DFT results

alpha-cristobalite GeO2 in P4_12_12, No. 92, +2% biaxial strain in the (110) plane by DFT-r2SCAN -> lowest optical phonon at the zone centre (negative if imaginary) 69.69 cm⁻¹, mean electronic relative permittivity 2.734, long-wavelength refractive index (mean over directions) 1.653; vs measured: unstrained GeO2 (P42/mnm): electronic permittivity = 4.1 (in the basal plane); unstrained GeO2 (amorphous): refractive index = 1.61 (at 587.1 nm)